DFT results

Calculations on WTiO5 (Pmn21, No. 31) with MACE-MPA-0 (machine-learned potential) yield a G_Hill of 59.44 GPa, a VRH Young's modulus of 157.1 GPa, a Voigt-Reuss-Hill Poisson ratio ν_VRH of 0.321, an isotropic aggregate V_P of 6.469 km/s, a polycrystalline shear wave velocity of 3.320 km/s and a Debye temperature Θ_D from the average sound velocity of 462.5 K.
Calculations on VKCsF5 (C2/m, No. 12) with r2SCAN meta-GGA yield a highest spin magnetic moment among all atomic sites of 1.850 Bohr magnetons.
With PW91, we obtain for La2Pt3Pd3 (P-4m2) (remark: doubtful) a DOS within ~0.2 eV of E_F of 0.455 states/eV per atom.
With HSE06@PBE, we obtain for a free-standing 2D crystal of BiSbTe3 (remark: doubtful) a conduction band minimum below the vacuum level of 4.05 eV.
Calculations on GeSiO4 (C2221, No. 20) (-1% strain applied along the [001] axis) with DFT (PBEsol) yield a distance from O to its farthest first-shell neighbor of 1.743 Å and a ⟨ε_⊥⟩ of 0.031 %.
Calculations on Sn2Mn2K2O7 (P-31m, No. 162) with r2SCAN meta-GGA yield a net magnetization of 0.00 μ_B/atom.
With r²SCAN+D3(BJ), we obtain for ZnSiN2 (P-6m2) a DOS within ~0.2 eV of E_F of 0.257 states/eV per atom and a ⟨v_F⟩ of 5.180 10⁵ m/s.
Calculations on Ni2Al3 (R-3m, No. 166) with DFT (PBE) yield an a-axis lattice constant of 2.774 Å, a lattice constant c of 30.95 Å, a density of 4.789 g cm⁻³ and a mean NN distance of 2.500 Å. In the lab, Ni2Al3 (P-3m1) shows a density of 4.9 g/cm³.
With PBE+D2, we obtain for VAsH (P3m1, No. 156) a DOS within ~0.2 eV of E_F of 0.568 states/eV per atom.
Calculations on B2 HfPt (Pm-3m) with PET-OMat-S (machine-learned potential) yield an average volume per atom of 18.4 Å³/atom. Experimentally, it has a volume of 16.85 Å³/atom (diffraction).
Calculations on SnGe3O4 (Pm, No. 6) with rev-vdW-DF2 yield a density of 4.966 g cm⁻³, a mean NN distance of 1.959 Å, an a-axis lattice constant of 4.640 Å, a lattice parameter b of 3.145 Å, a lattice constant c of 9.181 Å and a conventional unit cell angle β of 90.70 deg.
Calculations on SnTiSr2O6 (Fm-3m, No. 225) ((001) biaxial strain, ε = -1%) with DFT (PBEsol) yield an average volume per atom of 12.4 Å³/atom.